First-principles data

compound; space group; theory; remark; formation energy per atom [eV atom⁻¹]; experiment
HfTa2N3; P-3m1; PET-OMat-S (machine-learned potential); -; -1.21; -
O6 Sn1 Sr2 Ti1; I4/m; PBE; doubtful: it includes the strain energy of another functional's geometry; -2.65; -
S2 W1; P6₃/mmc; SevenNet-l3i5+D3(BJ) (machine-learned potential); -; -0.97; formation enthalpy = -259.4 kJ/mol (thermochemical tables)
3C-SiC; F4̄3m; PBE+D3(BJ); -; -0.33; formation enthalpy = -65.3 kJ/mol (cubic, beta, 298.15 K)
ordered In₀.₅Ga₀.₅Se; P6̄m2; SevenNet-l3i5 (machine-learned potential); doubtful: it includes the strain energy of another functional's geometry; -0.52; -
α-Ge₃N₄; -; PET-OMat-S (machine-learned potential); -; -0.11; Ge3N4 (phase not stated): formation enthalpy = -15.7 kcal/mol (298 K)
Cd2 Se1 Te2 Zn1; Imm2; WC; doubtful: it includes the strain energy of another functional's geometry; -0.43; -
B2 N1 P1; P6̄m2; SevenNet-0 (machine-learned potential); doubtful: it includes the strain energy of another functional's geometry; 0.20; -